Calculated properties

| Crystal | Space group | System | lab value | Theory | V/N [Å3/atom] |
|---|---|---|---|---|---|
| Cd1 Cu1 Te3 Y1 | R3m | - | - | r2SCAN+rVV10 | 30 |
| Mn$_{3}$NaO$_{6}$ | P1, triclinic | - | - | PBE | 11 |
| CsLaW2O8 | P4/nnc | - | - | HSE06 | 18 |
| WMo2C3 | P-62m | - | - | r2SCAN | 10 |
| O$_{13}$Sb$_{6}$ | Imm2, orthorhombic | - | - | PBEsol | 14 |
| CaMg2F6 | I4/mmm | - | - | r2SCAN | 11 |
| NiBr2 | R-3m | - | volume 24.21 Å³/atom (diffraction) | PBE | 28 |
| F$_{6}$Fe$_{2}$Rb | Imma, orthorhombic | - | F6Fe2Rb (Pnma): volume 14.78 Å³/atom (296 K, diffraction) | r2SCAN | 16 |
| C$_{5}$H$_{4}$O$_{2}$S$_{2}$ | P-1, triclinic | - | - | r2SCAN+D4 | 12 |
| Cs$_{3}$PS$_{3}$ | P2$_{1}$3, cubic | - | - | HSEsol | 36 |
| Sr2YTaO6 | Fm-3m | - | Sr2YTaO6 (P21/c): volume 14.04 Å³/atom (293 K, diffraction) | r2SCANh | 14 |
| ordered Cs$_{0.25}$Rb$_{0.5}$Li$_{0.25}$Cl | P4/mmm, tetragonal | - | - | r2SCAN+rVV10 | 29 |
| Au$_{2}$BrCs$_{3}$ | P4/mmm, tetragonal | - | - | r2SCAN+rVV10 | 38 |
| Cl$_{6}$MoTlV | P3m1, trigonal | - | - | r2SCAN+U | 29 |
| Ca$_{3}$LiSn$_{2}$ | Pmc2$_{1}$, orthorhombic | - | - | PBE | 29 |
| tungsten(VI) dichloride dioxide (WO$_{2}$Cl$_{2}$) | Fmm2, orthorhombic | spin-restricted | - | r2SCAN+rVV10 | 21 |
| Cs2 Ga1 K1 P2 | Ibam | - | - | r2SCAN | 33 |
| MnNa$_{2}$Se$_{4}$Sn | I-4, tetragonal | - | - | r2SCAN | 29 |
| BaBeO$_{6}$Si$_{2}$ | P1, triclinic | - | - | r2SCAN | 12 |
| H$_{7}$YZr$_{2}$ | I4$_{1}$md, tetragonal | - | - | r2SCAN | 9 |
| cobaltic oxide (Co$_{2}$O$_{3}$) | C2/m, monoclinic | - | - | r2SCAN | 10 |
| lithium arsenate (Li$_{3}$AsO$_{4}$) | I-42m, tetragonal | - | - | PBE | 11 |
| IrLiO$_{6}$Sm$_{2}$ | P2$_{1}$/c, monoclinic | - | volume 11.79 Å³/atom (diffraction) | PBE | 12 |
| yttrium fluoroselenide (YSeF) | P2$_{1}$/m, monoclinic | - | volume 21.41 Å³/atom (diffraction) | r2SCANh | 21 |
| Ba$_{2}$H$_{12}$Li$_{2}$Y$_{3}$ | I4mm, tetragonal | - | - | r2SCAN | 12 |
| Al$_{2}$Si$_{4}$Sr$_{3}$ | P-62m, hexagonal | - | - | r2SCAN | 24 |
| BiCaF$_{6}$K | P-6, hexagonal | - | - | HSE06 | 14 |
| ordered YOBr$_{0.5}$Cl$_{0.5}$ | Pmma, orthorhombic | - | - | PBE | 22 |
| Gd$_{3}$Ge$_{4}$Ta$_{4}$ | I4/mmm, tetragonal | - | - | r2SCAN | 21 |
| CaPt$_{4}$Zn$_{2}$ | I4/mmm, tetragonal | - | - | r2SCAN | 17 |
| vanadium monoxide (VO) | Pbcm, orthorhombic | - | VO (Fm-3m): volume 8.74 Å³/atom (diffraction) | r2SCAN | 10 |
| LaNi$_{2}$Si | R-3m, rhombohedral | - | volume 17.63 Å³/atom (293 K, diffraction) | PBE | 18 |